Calculated properties

## GdCoGe3 [I4mm]
PBEsol results
DOS near E_F (about ±0.2 eV): 0.388 states/eV per atom
spin polarization near E_F: -15.62 %
G_VRH: 55.26 GPa
Hill Young's modulus E_H: 142.0 GPa
elastic modulus C11: 192.8 GPa
elastic modulus C12: 65.24 GPa

## Pb2RuTaO6 [P4/mmm], pressurized to 10 GPa
r²SCAN results
volume strain ε_V: -4.530 %

## TaMo [Pm-3m], on the lattice of MoW
HSE12s results
DOS near E_F (about ±0.2 eV): 0.503 states/eV per atom
average Fermi velocity: 9.178 10⁵ m/s

## Zn7CuO8 [P4/mmm]
HSE06 results
remark: doubtful
computed energy band gap: 1.22 eV

## Cu2HfSSe2 [C2/m], +2.4% uniaxial strain along [010], other dimensions held
PBEsol results
strain energy E_s: 3.951 meV atom⁻¹
uniaxial stress (tension positive): 2.817 GPa

## CsCl-type FeAl, +1.6% biaxial strain parallel to (111), zero out-of-plane strain
HSE06 results
DOS near E_F (about ±0.2 eV): 0.338 states/eV per atom
spin polarization near E_F: -45.42 %
maximum atom-resolved spin moment: 2.570 μ_B
experiment: unstrained FeAl (Pm-3m): ordered moment 0 μB (for Fe)

## La2STeH2 [P-3m1], under uniaxial strain of +3% in the [1-100] direction, other dimensions fixed
PBEsol+D3(BJ) results
effective mass of electrons: 0.36 m_e

## CoPtPdCu [F-43m]
MACE-MPA-0 (machine-learned potential) results
elastic modulus C11: 159.9 GPa
elastic modulus C12: 195.6 GPa
elastic modulus C44: 104.4 GPa

## C16H4Cl4N4 [P-1], pressurized to 1.5 GPa
HSE06+D3 results
V/N: 11.8 Å^3/atom
experiment: C16H4Cl4N4 (P-1) at ambient pressure: volume 12.89 Å³/atom (296 K, diffraction)

## TaNbI6Br2 [C2], under uniaxial strain of +1.5% in the [010] direction, other dimensions fixed
GLLB-SC results
computed E_g^dir: 0.912 eV

## Ir2Ni [Cmcm]
PBEsol results
K_0: 334 GPa

## TaRhGa [Pnma]
SevenNet-l3i5 (machine-learned potential) results
K_0: 200 GPa

## C3H5NSe2 [P-1]
HSE06+D3(BJ) results
remark: without LO-TO splitting
highest Γ-point phonon frequency: 3279 cm⁻¹

## K2NaLaF6 [P4/mcc]
SCAN results
computed energy band gap: 5.37 eV

## TeAsI [P21/m], +2.4% biaxial strain parallel to (100), zero out-of-plane strain
r2SCAN+D3(BJ) results
effective mass of electrons: 0.27 m_e

## CaPb4S5 [I4/m]
TM results
hole conductivity effective mass (directional harmonic mean): 0.369 m_e
optical transition energy (median): 3.459 eV